According to PET-OMat-S (machine-learned potential), orthorhombic U$_{2}$CoPtPb (Pmc2$_{1}$) has a volume of 21 Å³ per atom.
According to MACE-MPA-0+D3(BJ) (machine-learned potential), trigonal RbIrS$_{2}$ (P$\bar{3}$m1) (remark: without LO-TO splitting) has a highest zone-center phonon frequency of 348 cm⁻¹.
According to HISS, BaEuIrZn6 (P3m1) (on the lattice of BaCaIrZn6) has a theoretical band gap of 0.0 eV.
According to GGA-PBEsol, monoclinic Si$_{2}$SO$_{3}$ (C2) (C2-ordered, unlike-pair fraction 38%) has a theoretical band gap of 4.5 eV.
At the r²SCAN level, monoclinic KInP$_{2}$S$_{7}$ (C2) (P = 1 GPa) shows a longest distance from K to its first shell of neighbours of 3.528 Å and a change in volume of -5.026 %.
According to SCAN, Mg3YTe4 (Cmmm) (+3% biaxial strain in the (001) plane) has a theoretical band gap of 0.0 eV.
According to SevenNet-0 (machine-learned potential), trigonal CaMgZn$_{2}$Al$_{2}$ (P$\bar{3}$m1) has a bulk modulus of 47 GPa.
According to HSE, tetragonal BaSrYVO$_{6}$ (I$\bar{4}$) has a formation energy of -3.0 eV per atom.
Experiment gives ZrMn2 (P63/mmc) a formation enthalpy of -66.6 kJ/mol, or -0.2301 eV/atom (high-temperature drop calorimetry). At the GGA-PBEsol level, C14 ZrMn$_{2}$ (P6$_{3}$/mmc) (FM state) shows a formation energy of -0.2 eV per atom.
When AgSbS2 (phase not stated) is measured, the formation enthalpy is -103 kJ/mol (298 K, EMF). At the r2SCAN+rVV10 level, orthorhombic AgSbS$_{2}$ (Pma2) (remark: doubtful: it includes the strain energy of another functional's geometry) shows a formation energy of -0.3 eV per atom.
At the PBEsol+DMFT level, hexagonal YTi$_{3}$N$_{4}$ (P6$_{3}$/mmc) (fixed YHf$_{3}$N$_{4}$ cell) shows a largest lasting moment of a d shell in the paramagnet of 0.138 μB, a largest instantaneous moment of a d shell of 1.417 μB and a mass enhancement of the quasiparticles of 1.214.
At the DFT-LDA level, tetragonal ordered LaPd$_{2}$As$_{1.5}$Sb$_{0.5}$ (P$\bar{4}$m2) (remark: doubtful: it includes the strain energy of another functional's geometry) shows a formation energy of -0.9 eV per atom.
At the HSE level, HfCuSi2 (P4/nmm) shows a shear modulus (Hill average) of 90.00 GPa, a Young's modulus (Hill average) of 222.6 GPa, an elastic constant C11 of 235.4 GPa, an elastic constant C12 of 113.2 GPa, an elastic constant C13 of 97.69 GPa and an elastic constant C33 of 191.5 GPa.
According to r2SCAN+rVV10, CaMgSb (I4/mmm) has a density of states within about 0.2 eV of the Fermi level of 0.209 states/eV per atom.
According to SCAN+rVV10, rhombohedral HfNb$_{4}$CN$_{4}$ (R3m) (remark: doubtful: it includes the strain energy of another functional's geometry) has a formation energy of -1.3 eV per atom.
According to SevenNet-l3i5 (machine-learned potential), orthorhombic Zn$_{6}$Se$_{4}$TeS (C222) has a volume of 24 Å³ per atom.
According to r²SCAN, Pb₂NbIrO₆ (Fm3̄m, no. 225) (cell parameters taken from Ba₂NbIrO₆) has a mean electron effective mass of 0.29 electron masses.
At the GGA-PBEsol level, monoclinic Ag$_{6}$AsPTe$_{8}$ (Pm) shows a formation energy of 0.1 eV per atom.
At the r²SCAN level, tetragonal Fe$_{4}$Al (I4/m) shows a formation energy of -0.1 eV per atom.
At the DFT-LDA level, VBBiO (P4/nmm) shows a net magnetic moment of 0.4 μB per atom.
At the DD-r2SCANH level, C8H32N4O16P4 (I-4) (at 1 GPa) shows a theoretical band gap of 10.1 eV.
According to GGA-PBEsol, Y4P3Bi (Pm-3m) has a volume of 24 Å³ per atom.
According to r2SCAN+rVV10, trigonal Co$_{3}$Ag$_{6}$Sn$_{2}$Bi (P3m1) has a volume of 17 Å³ per atom.
According to r²SCAN, MnIrNiAl (Pmmm) (remark: doubtful: it relaxed to a cell whose proportions differ from the given one's by over 8%) has a bulk modulus of 198 GPa.
According to revM06, rhombohedral LiScSeTe (R3m) has a theoretical band gap of 3.2 eV.
At the SevenNet-l3i5 (machine-learned potential) level, monoclinic Hf$_{4}$Zn$_{2}$Ga$_{5}$ (P2/m) shows a bulk modulus of 107 GPa.
At the SevenNet-0 (machine-learned potential) level, monoclinic Cr$_{2}$Al$_{9}$ (P2$_{1}$/c) shows a lowest optical phonon at the zone centre (negative if imaginary) of -52.78 cm⁻¹.
At the rVV10 level, trigonal Nb$_{2}$MoReSe$_{8}$ (P3m1) shows a formation energy of -0.6 eV per atom.
According to r²SCAN, trigonal ordered Mg$_{0.25}$Cd$_{0.75}$S$_{0.25}$Se$_{0.75}$ (P3m1) ((0001)-plane biaxial strain: -4.5%) has a hole mass (harmonic mean over directions) of 0.365 m_e, an energy relative to the unstrained cell of 32.24 meV/atom and a mean in-plane stress, positive in tension of -4.198 GPa.
According to RPA@PBEsol, tetragonal TiCoCu (P4/nmm) (remark: doubtful: it includes the strain energy of another functional's geometry) has an energy relative to the Cmcm structure of 62.03 meV/atom.
According to PBEsol+SOC, rhombohedral CrSnS$_{2}$ (R$\bar{3}$m) (moments aligned ↑↑↓) has a net magnetic moment of 0.2 μB per atom.
At the GGA-PBEsol level, orthorhombic GeN (Pnnm) shows a volume of 15 Å³ per atom.